formula  symmetry  system  method  remark  result  measured
CaO12Sn2SrZr4  I4/mmm  -  r2SCAN  doubtful: it includes the strain energy of another functional's geometry  ΔH_f -3.00 eV atom⁻¹  -
Br3FMg2  -  two-dimensional structure  r2SCAN  -  average nearest-neighbor distance 2.474 Å; geometric thickness (center to center of the outermost atoms) 3.973 Å; a 3.543 Å; lattice parameter b 6.187 Å; ⟨d⟩ from the F site to its 4 NNs 2.364 Å  -
CdS2TeZn2  P3m1  +1% (11-20) biaxial strain, out-of-plane dimension fixed  PBEsol  -  average nearest-neighbor distance 2.444 Å; shortest Cd–neighbor distance in the first coordination shell 2.521 Å; maximum distance from Cd to its first-shell neighbors 2.774 Å  -
Co3Ni2Si10  C2/m  -1.5% biaxial strain in the (001) plane  PBEsol  -  calculated band-gap energy 0.00 eV  -
AsMo2P  P-6m2  at the lattice parameters of Ta2AsP  PBEsol  -  average nearest-neighbor distance 2.534 Å; ⟨d⟩ from the Mo site to its 6 NNs 2.563 Å  -
Mg2STe  P3m1  +1.2% isotropic strain within the (11-20) plane  PBE  -  minimum optical phonon frequency ω_min at the Γ point (imaginary modes negative) 63.37 1/cm  -
cubic BaO3Ti  Pm-3m  Pm-3m starting model  HSE06  doubtful: it includes the strain energy of another functional's geometry  E − E(P4mm) 10.14 meV per atom  -
MgO3Ru  R-3  -  PBE  -  volume per atom 10.8 Å³ per atom  -
AlIn2N4Y  I4/mmm  -  PBE  -  volume per atom 12.5 Å³ per atom  -
Co2CuNi2  R-3m  -3% isotropic strain within the (0001) plane  PET-OMat-S (machine-learned potential)  -  volume per atom 10.5 Å³ per atom  -
In2SSe2  P-3m1  -  r²SCAN+D3(BJ)  -  a 3.905 Å; c-axis lattice parameter 9.407 Å; mass density 5.610 g cm⁻³; average nearest-neighbor distance 2.672 Å; shortest In–neighbor distance in the first coordination shell 2.626 Å; maximum distance from In to its first-shell neighbors 2.859 Å  -
Pd2Si  P-62m  -  PET-MAD-S 1.6 (machine-learned potential)  -  volume per atom 14.1 Å³ per atom  volume = 13.94 Å³/atom (diffraction)
MoSi6W2  C222  +2.4% (100) biaxial strain, out-of-plane dimension fixed  r2SCAN  -  minimum optical phonon frequency ω_min at the Γ point (imaginary modes negative) 146.0 1/cm  -
Ge2PbSi  R3m  -  PBEsol+SOC  doubtful: it includes the strain energy of another functional's geometry  ΔH_f 0.26 eV atom⁻¹  -
Ge2O6TiZr  P4/mmm  -  r²SCAN+rVV10  -  average electron effective mass 0.30 m₀  -
ScCd  Pm-3m  on the lattice of ScRu  PBE  -  electronic density of states near the Fermi level (within about 0.2 eV) 1.221 states/eV per atom; average band velocity magnitude at E_F 2.912 10⁵ m/s  -
tetragonal CsO2  -  -2.4% isotropic strain within the (001) plane  PBEsol  -  electronic density of states near the Fermi level (within about 0.2 eV) 2.090 states/eV per atom; average band velocity magnitude at E_F 1.014 10⁵ m/s; E_strained − E_unstrained 6.122 meV per atom; average in-plane stress (σ_xx + σ_yy)/2 (tensile > 0) -1.640 GPa  -
F6K2NaSc  P4/mmm  +1.6% isotropic strain within the (110) plane  PBE  -  a 6.158 Å; c-axis lattice parameter 4.347 Å; mass density 2.622 g cm⁻³; average nearest-neighbor distance 2.260 Å; shortest Sc–neighbor distance in the first coordination shell 1.986 Å; maximum distance from Sc to its first-shell neighbors 2.174 Å  -
CrN  P-6m2  -  PBEsol  -  electronic density of states near the Fermi level (within about 0.2 eV) 0.664 states/eV per atom; average band velocity magnitude at E_F 3.446 10⁵ m/s  -
BiHf2NaO6  P4mm  -  PBEsol  -  average electron effective mass 0.96 m₀  -
AlVO2Se2  Cmmm  on the lattice of AlTaO2Se2  PBEsol  -  electronic density of states near the Fermi level (within about 0.2 eV) 0.689 states/eV per atom; spin polarisation near the Fermi level 57.86 %; highest spin magnetic moment among all atomic sites 1.161 μ_B  -
HfS2Se2Ti  -  two-dimensional structure, uniaxial ε = +1% along the shortest lattice translation  PET-OMAD-S (machine-learned potential)  -  E_strained − E_unstrained 0.742 meV per atom; uniaxial stress (tension positive) 0.647 N/m  -
Ti2N  P42/mnm  on the lattice of Zr2N  PBE  -  electronic density of states near the Fermi level (within about 0.2 eV) 0.655 states/eV per atom  -
alpha-GeSe  Pnma  -4.5% uniaxial strain along [001]  PBE0@PBE  -  calculated smallest valence-to-conduction band gap at the same k-point 1.748 eV  unstrained GeSe (Pnma): smallest direct gap = 1.15 eV (single crystal, room-temperature absorption)